DFT results

compound	symmetry	system	functional	volume [Å^3/atom]	measured
As2 In3 P1	Imm2, no. 44	-	PBE	28.3	-
tungsten molybdenum silicide WMo2Si6	C222, no. 21	-	PBE	13.6	-
2H-stannic sulfide	P-3m1, no. 164	uniaxial strain ε = -3% along [11-20]	SevenNet-l3i5+D3(BJ) (machine-learned potential)	22.3	-
beta-Si3N4	P63/m	+0.5% biaxial strain in the (0001) plane	PBE	10.7	unstrained Si3N4 (P63/m): volume = 10.40 Å³/atom (295 K, diffraction)
ordered Ga0.75Al0.25P	Amm2, no. 38	under biaxial strain of -2% in the (001) plane	PBE	20.4	-
Ge1 Ni2 Pd2 Si3	Pm, no. 6	-	PBE	14.1	-
Ge1 Pt1 Si1 Ti1	Pmn21, no. 31	uniaxial strain ε = +2% along [100]	SCAN	15.7	-
MgGa2GeN4	I-4	-	PBE	12.1	-
inverse spinel magnesium gallium oxide	Imma, no. 74	-	GFN1-xTB (tight binding)	10.6	-
ordered Hf0.25Zr0.75O2	R-3m, no. 166	-	MACE-MPA-0+D3(BJ) (machine-learned potential)	11.1	-
F1 Li2 Te2 Y1	Cmmm, no. 65	-	MACE-MPA-0 (machine-learned potential)	28.0	-
indium sulphide (In2S3)	R-3c, no. 167	under biaxial strain of +2.4% in the (0001) plane	BLYP	25.5	unstrained In2S3 (R-3c): volume = 21.83 Å³/atom (diffraction)